Simulation summary

formula, symmetry, system, method, remark, result, experiment
WSe₂, -, two-dimensional crystal, PBEsol, -, mean 2D Young's modulus 125.3 N/m, -
Ca₃SiSe, "Imma, No. 74", (001)-plane biaxial strain: -1%, r²SCAN, -, hole eff. mass (directional harmonic avg.) 0.672 m0; ΔE vs. the undeformed cell 0.861 meV per atom; direction-averaged in-plane stress σip (positive for tension) -0.453 GPa, -
SiGe, Pm, -0.8% uniaxial strain along [010], PW91, doubtful: the gap is so narrow that the bands may be inverted, effective mass of electrons 0.39 m0, -
Ca₂In₂O₅, "Ima2, No. 46", -, HSE06@PBE, -, calculated smallest valence-to-conduction band gap at the same k-point 2.243 eV, -
Sr₂AlTaO₆, "P4/mmm, No. 123", (001)-plane biaxial strain: +1.5%, SCAN, -, hole eff. mass (directional harmonic avg.) 1.284 m0, -
CuInO₂, "P4mm, No. 99", -, PBE, -, mean atomic volume 13.2 Å³ per atom, CuInO2 (R-3m): volume = 13.60 Å³/atom (diffraction)
CaCdPb, P-62m, "+2% uniaxial strain along [1-100], other dimensions held", PBEsol, -, electronic density of states near the Fermi level (within about 0.2 eV) 0.210 states/eV per atom; ΔE vs. the undeformed cell 2.070 meV per atom; stress along the uniaxial loading direction (positive for tension) 1.329 GPa, -
ordered Ga₀.₂Al₀.₈P₀.₈As₀.₂, "R3m, No. 160", -, r²SCAN, -, mean atomic volume 20.9 Å³ per atom, -
ordered Mg₀.₅Cd₀.₅S₀.₂₅Se₀.₂₅Te₀.₅, "Pmm2, No. 25", -, HSE06@PBE, -, calculated smallest valence-to-conduction band gap at the same k-point 1.869 eV, -
Li₂FeTe₂, "P4̄m2, No. 115", "biaxially strained by +1% in the (001) plane, cell otherwise fixed", PBE, not the ground state; doubtful, electronic density of states near the Fermi level (within about 0.2 eV) 0.833 states/eV per atom, -
TiNbCN, Cm, -0.75% biaxial strain in the (001) plane, r²SCAN, -, mean atomic volume 10.3 Å³ per atom, -
Th₃Si₂, "P4/mbm, No. 127", (100)-plane biaxial strain: +2%, PBEsol, -, mean atomic volume 25.3 Å³ per atom, unstrained Th3Si2 (P4/mbm): volume = 25.50 Å³/atom (diffraction)
AuO₂, "Fmmm, No. 69", "initial structure: Fmmm, form 1", rev-vdW-DF2, -, electronic density of states near the Fermi level (within about 0.2 eV) 0.798 states/eV per atom; average band velocity magnitude at EF 2.386 10⁵ m/s, -
Fe₅Pt₂Ni₄Ag, "Pmm2, No. 25", shear strain of +2.25% between the [010] and [001] directions, LDA (VWN), -, electronic density of states near the Fermi level (within about 0.4 eV) 0.936 states/eV per atom; electron spin polarization in an energy window around EF -40.49 %; largest on-site spin moment 2.762 μ_B, -
CdSn₃O₄, -, "two-dimensional crystal, εyy = +2%, other strain components zero, y in-plane and ⊥ shortest lattice vector", HSE06@PBE, -, calculated energy gap 2.66 eV, -
Cs₅Sr₂As₃, "I4/mmm, No. 139", (100)-plane biaxial strain: +0.75%, PET-MAD-S 1.6 (machine-learned potential), -, mean atomic volume 42.5 Å³ per atom, -
TiTa₂Nb₃N₆, "Cm, No. 8", shear strain of +6.75% between the [001] and [010] directions, LAK, -, electronic density of states near the Fermi level (within about 0.4 eV) 0.332 states/eV per atom, -
ordered Zn₀.₅Cd₀.₅WO₄, "P2, No. 3", "uniaxial [100] strain of +1.6%, laterally clamped", r²SCAN, -, ΔE vs. the undeformed cell 1.779 meV per atom; stress along the uniaxial loading direction (positive for tension) 3.326 GPa, -
Ca2TiSiO6, P4/mmm, -, PBEsol, -, calculated smallest valence-to-conduction band gap at the same k-point 2.277 eV, -
Rh₂Cu, "I4/mcm, No. 140", -, PBE, -, magnetization M 0.58 μ_B/atom, -
TaV2N3, P-6m2, on the lattice of TaNb2N3, PBE, doubtful, electronic density of states near the Fermi level (within about 0.2 eV) 0.133 states/eV per atom, -
SnHfS₂Se₂, -, two-dimensional crystal, r²SCAN, doubtful, work function 6.13 eV, -
TaWCo6, P-6m2, -, PET-OMat-S (machine-learned potential), -, mean atomic volume 11.8 Å³ per atom, -
HfGeO₄, "Cmmm, No. 65", (001)-plane biaxial strain: -1%, PBE, -, effective mass of electrons 0.36 m0, -
Mo, -, -, r²SCAN+rVV10, -, electronic density of states near the Fermi level (within about 0.2 eV) 0.562 states/eV per atom; average band velocity magnitude at EF 8.337 10⁵ m/s; arithmetic mean of the Voigt and Reuss shear moduli 129.1 GPa; E_VRH 335.5 GPa; elastic constant C11 502.2 GPa; elastic constant C12 167.1 GPa, "shear modulus = 125.6 GPa (bcc, polycrystal, 298 K), Young's modulus = 331 GPa (wire filament), C11 = 460 GPa (bcc, single crystal, 298 K), C12 = 176 GPa (single crystal, 293 K, ultrasonic)"
Co₂Ag₃Al, "P2/m, No. 10", -, LDA, -, electronic density of states near the Fermi level (within about 0.2 eV) 1.034 states/eV per atom; electron spin polarization in an energy window around EF -60.51 %; largest on-site spin moment 0.720 μ_B, -
TaZrTi₂Si₄, "Pmmm, No. 47", -, PBE, doubtful: it includes the strain energy of another functional's geometry, formation energy per atom -0.43 eV atom⁻¹, -
LaScTa2O8, Cm, +1% uniaxial strain along [100], MACE-MPA-0 (machine-learned potential), -, mean atomic volume 14.0 Å³ per atom, -
Hg₂AsBr, "P3m1, No. 156", -, MACE-MPA-0 (machine-learned potential), -, formation energy per atom -0.18 eV atom⁻¹, -
ordered W₀.₅Mo₀.₅, "Ama2, No. 40", +2.4% [010] uniaxial strain, r²SCAN, -, electronic density of states near the Fermi level (within about 0.2 eV) 0.392 states/eV per atom; ΔE vs. the undeformed cell 7.428 meV per atom; stress along the uniaxial loading direction (positive for tension) 6.263 GPa, -
NiHfO₃, "R3̄, No. 148", -, AM05, -, magnetization M 0.40 μ_B/atom, -
AgInSe₂, "I4₁/amd, No. 141", -, PET-MAD-S 1.6 (machine-learned potential), -, mean atomic volume 22.6 Å³ per atom, AgInSe2 (I-42d): volume = 27.00 Å³/atom (diffraction)